Simulation summary

When UHCl2 in P63/mmc is calculated with r2SCAN+rVV10, the volume is 21 Å³ per atom. We ran r²SCAN on a random alloy of Sc0.75Zr0.25Al3 in Pm-3m and found that its volume is 17 Å³ per atom. We ran r2SCAN+U on a random alloy of Bi2FeAl3O9 in Pbam and found that its volume is 12 Å³ per atom. We ran r²SCAN on a random alloy of Ge1.5Si1.5N4 in P63/m and found that its volume is 11 Å³ per atom. We ran r²SCAN on a random alloy of Mo1.25V3.75Si3 in I4/mcm and found that its volume is 13 Å³ per atom. We ran r²SCAN on a random alloy of (Ga0.625Co0.375)2O3 in C2/m and found that its volume is 10 Å³ per atom. When Cu(IO3)2·2H2O (P21/c) is measured, the volume is 11.73 Å³/atom (diffraction). We ran r2SCAN+rVV10 on Cu(IO3)2·2H2O in P21/c and found that its volume is 11 Å³ per atom. Experiment gives CdSe (P63mc) a volume of 28.05 Å³/atom (diffraction). We ran r²SCAN on NaCl-type cadmium(II) selenide and found that its volume is 23 Å³ per atom. When PtBa2 in P-3m1 is calculated with r2SCAN+rVV10, the volume is 45 Å³ per atom. Measurements on Ta2C (P-3m1) find a volume of 13.77 Å³/atom (293 K, diffraction). When alpha-Ta2C in P-3m1 is calculated with r²SCAN, the volume is 14 Å³ per atom. We ran r²SCAN on a random alloy of Ca0.35Sr0.65MoO4 in I41/a and found that its volume is 14 Å³ per atom. In experiments on SrTeO3 (C2), the volume is 17.89 Å³/atom (295 K, diffraction). When strontium tellurite in P21/c is calculated with r²SCAN, the volume is 17 Å³ per atom.